We ran LDA on NdAlGe (I41md) (+1.2% biaxial strain in the (001) plane) and found that its net magnetization is 1.17 Bohr magnetons per atom. Experimentally, unstrained NdAlGe (LaPtSi-type tetragonal, I41md) has a saturation moment per atom of 0.9667 μB (single crystal, in a saturating field, 2 K, magnetisation). When LiNiF4 (Cmmm) is calculated with LDA, the net magnetization is 0.17 Bohr magnetons per atom.